NiBiTe (space group Pmn21) by SevenNet-0 (machine-learned potential) (remark: without LO-TO splitting) => maximum zone-center phonon frequency (no LO-TO splitting) 163 cm⁻¹
Cu2ZrS3 (space group C2/m) by r2SCAN meta-GGA => E_form -1.05 eV/atom
NaIn2GaF6 (space group Fm-3m) by r2SCAN meta-GGA => atomic volume 14.8 Å^3/atom
BaCaMgTe3 (space group Cmcm) by r2SCAN meta-GGA => lowest zone-centre optic mode frequency (negative when imaginary) 27.13 cm⁻¹, average high-frequency dielectric constant 5.746, long-wavelength index of refraction (isotropic average) 2.397
Ag2TlGaSSe3 (space group P1) by PET-OMAD-S (machine-learned potential) => incompressibility 53 GPa
BaAu3In (space group I4mm) by r2SCAN meta-GGA => mean density of states in a window of roughly ±0.2 eV centred on EF 0.384 states/eV per atom
Mn3Mg2STe4 (space group R3m) by r2SCAN meta-GGA (remark: not the ground state) => net magnetic moment μ 1.50 μB/atom
Ni6Au3Zn2Cu (space group C2/m) by r2SCAN meta-GGA (remark: doubtful) => atomic volume 12.7 Å^3/atom
SbInSe2 (space group Cm) by HSE06 hybrid DFT => calculated VBM–CBM gap 0.70 eV
Cd3Zn2Se3STe (space group Cm), +1% strain applied along the [010] axis by CHGNet 0.3.0+D3(BJ) (machine-learned potential) => lowest zone-centre optic mode frequency (negative when imaginary) 24.65 cm⁻¹
BaAlSb2O8 (space group P-3m1) by r2SCAN+D4 => mean density of states in a window of roughly ±0.4 eV centred on EF 0.780 states/eV per atom
NiIr7 (space group Fm-3m) by GGA-PBEsol => net magnetic moment μ 0.27 μB/atom
HgZnSn2Sb4 (space group I-4) by r2SCAN meta-GGA => E_form -0.04 eV/atom
ordered GaP0.6Sb0.4 (space group R3m), under biaxial strain of +3% in the (11-20) plane by GGA-PBEsol => atomic volume 24.3 Å^3/atom
Mg2Si2PSb2As (space group C2) by r2SCAN meta-GGA => E_form -0.26 eV/atom
InAuAs2 (space group P2/m) by HSE06 hybrid DFT => atomic volume 22.6 Å^3/atom
AlAsO4 (space group F-43m) by OFR2 => atomic volume 20.2 Å^3/atom [experimental value: AlAsO4 (P3121): volume 13.61 Å³/atom (173 K, diffraction)]
Ga4NPAs2 (space group P-42m) by HSE12s => lowest zone-centre optic mode frequency (negative when imaginary) 99.50 cm⁻¹
BaCu2HfS4 (space group I222) by HSE06 hybrid DFT => calculated VBM–CBM gap 2.36 eV
Mg2ScZn6 (space group P6/mmm) by vdW-DF => calculated VBM–CBM gap 0.00 eV
SrPb3S4 (space group R-3m), +1% strain applied along the [1-100] axis by Hartree-Fock+SOC => E_strained − E_unstrained 0.626 meV atom⁻¹, applied uniaxial stress (σ > 0 for tension) 0.695 GPa
ZnCrF6 (space group R-3) by GGA-PBEsol (remark: doubtful) => atomic volume 12.2 Å^3/atom
CaZrIr2 (space group P4/mmm), under biaxial strain of -1.5% in the (001) plane by DFT-LDA (remark: doubtful) => mean density of states in a window of roughly ±0.2 eV centred on EF 0.366 states/eV per atom, average Fermi velocity 6.113 10⁵ m/s
AuInTe2 (space group P1), under biaxial strain of +0.8% in the (001) plane by r2SCAN meta-GGA => E_strained − E_unstrained 0.693 meV atom⁻¹, average in-plane stress (tensile positive) 0.418 GPa
RbNaMgCl4 (space group I4mm) by PET-OMat-S (machine-learned potential) => lowest zone-centre optic mode frequency (negative when imaginary) -71.65 cm⁻¹
YZnAsS (space group R-3m) by r2SCAN+D3(BJ) => hole effective mass mh* harmonically averaged over directions 0.417 m0
hcp Ag (space group P63/mmc), +1% biaxial strain in the (11-20) plane by HSEsol => atomic volume 17.1 Å^3/atom [experimental value: unstrained Ag (P63/mmc): volume 17.81 Å³/atom (diffraction)]
ordered SnS0.6Se0.4 (space group Immm) by HSE06 hybrid DFT (remark: doubtful: it includes the strain energy of another functional's geometry) => E_form -0.36 eV/atom
Zn2GeTe4 (space group I-42m) by rev-vdW-DF2 => lowest zone-centre optic mode frequency (negative when imaginary) 45.31 cm⁻¹
AgInSe2 (space group R-3m) by r2SCAN meta-GGA => mean density of states in a window of roughly ±0.2 eV centred on EF 0.217 states/eV per atom, average Fermi velocity 3.479 10⁵ m/s
CoAlGe (space group P4/nmm) by GGA-PBEsol => elastic tensor component C13 87.08 GPa, elastic tensor component C33 320.1 GPa, elastic tensor component C44 61.49 GPa, maximum site-projected spin moment 0.400 Bohr magnetons, Voigt-Reuss-Hill Poisson ratio ν_VRH 0.275, longitudinal acoustic velocity (polycrystalline average) 6.026 km/s
Heusler HfPd2Sn by HSE06 hybrid DFT => incompressibility 162 GPa